DFT results

antifluorite lithium selenide (Fm-3m, #225) | r2SCAN meta-GGA | ΔEf -1.43 eV/atom; vs measured: formation enthalpy -425.8 kJ/mol (electrochemistry and calorimetry)
Sr2FeRuO6 (C2/m) | r2SCAN meta-GGA | calculated smallest valence-to-conduction band separation at the same k-point 1.06 eV
CaBe₂N₂ (I4/mcm, #140) | r2SCAN meta-GGA | elastic bulk modulus 121 GPa | shear modulus G 70 GPa | tensile modulus 176 GPa
Fe₂Pd₄GaSb (R-3m, #166) | r2SCAN meta-GGA | ΔEf -0.27 eV/atom
LiBaSb (P6₃/mmc, #194) | r2SCAN+rVV10 | ΔEf -1.15 eV/atom
RbNi₂P₂ (C2/c, #15) | r2SCAN+rVV10 | calculated Eg 0.00 eV
Sc₄Be₃Ge₄ (P3m1, #156) | r2SCAN meta-GGA | volume per atom 16.6 Å^3/atom
Fe₂IrTcO₈ (P-1, #2) | r2SCAN meta-GGA | density ρ 7.03 g/cc | signed distance to the hull of all other phases (positive above) 47 meV per atom | cohesive energy (E_coh) 5.18 eV/atom | N(EF) 0.25 per eV per atom
SrPdO₂ (Cmcm, #63) | r2SCAN meta-GGA | net spin moment 0.00 μB/atom
La₃AlO (Pm-3m, #221) | DFT (PBE) | volume per atom 25.6 Å^3/atom
YOs₂ (Fd-3m, #227) | r2SCAN meta-GGA | volume per atom 17.9 Å^3/atom
CoWO4·H2O (C2/c) | r2SCAN+U | calculated smallest valence-to-conduction band separation at the same k-point 3.48 eV
Ho₃Hg (Pm, #6) | r2SCAN meta-GGA (remark: 4f moments left out) | net spin moment 0.08 μB/atom
Tl₂CaF₄ (Pbam, #55) | r2SCAN meta-GGA | ΔEf -2.84 eV/atom
CrCuAlSi (P4/nmm, #129) | r2SCAN meta-GGA | ΔEf -0.10 eV/atom
BaPa2O6 (Pnma) | r2SCANh | ΔEf -3.80 eV/atom
CrWCl₆ (P2/m, #10) | r2SCAN+U+rVV10 | ΔEf -1.25 eV/atom
ScTaCrB₆ (Pmma, #51) | DFT (PBE) | ΔEf -0.71 eV/atom
RbZnSb (P-6m2, #187) | DFT (PBE) | ΔEf -0.39 eV/atom
AuScSe₂ (R-3m, #166) | HSE06 hybrid DFT | calculated smallest valence-to-conduction band separation at the same k-point 2.22 eV
CsFeO2 (Pnma) | r2SCAN+U | volume per atom 18.9 Å^3/atom
V4Al (I4/mmm), (110) surface | r2SCAN meta-GGA | surface energy 2.27 J/m2
Ti₃Pt₄As₄ (P-43m, #215) | r2SCAN meta-GGA | volume per atom 18.9 Å^3/atom
LiVN₂ (Pna2₁, #33) | HSE06 hybrid DFT | ΔEf -0.91 eV/atom
Tl₂PdBr₆ (Fm-3m, #225) | r2SCAN+rVV10 | density ρ 6.30 g/cc | signed distance to the hull of all other phases (positive above) -40 meV per atom | cohesive energy (E_coh) 2.64 eV/atom
Sr₂MnGaO₅ (Pmn2₁, #31) | r2SCAN meta-GGA | maximum atomic magnetic moment μ_max 3.08 Bohr magnetons | saturation magnetic polarisation Js 0.00 T | energy gain of the FM state over the most stable alternative spin configuration -3 meV per magnetic atom; vs measured: Sr2MnGaO5 (Ima2): ordered moment 3.16 μB (for Mn, neutron powder diffraction)
Mg₂AlO₂(BO₃) (P2/m, #10) | r2SCAN meta-GGA | volume per atom 8.9 Å^3/atom
Cs2CuF4 (Cmce) | DFT (PBE) | volume per atom 21.1 Å^3/atom
Fe₄O₅ (Cmcm, #63), transition: Néel | r2SCAN+U fit to orders | Curie–Weiss temperature ΘCW from exchange parameters fitted to magnetic orderings -368 K
V₂CoB₆ (P6/mmm, #191), spin-restricted | r2SCAN meta-GGA | volume per atom 7.7 Å^3/atom
BaLaNiRuO₆ (R3, #146) | r2SCAN+U | calculated smallest valence-to-conduction band separation at the same k-point 1.46 eV
Tl₂Ra₂O₅ (Pbam, #55) | r2SCAN meta-GGA | density ρ 9.51 g/cc | signed distance to the hull of all other phases (positive above) 31 meV per atom | cohesive energy (E_coh) 4.03 eV/atom | N(EF) 0.06 per eV per atom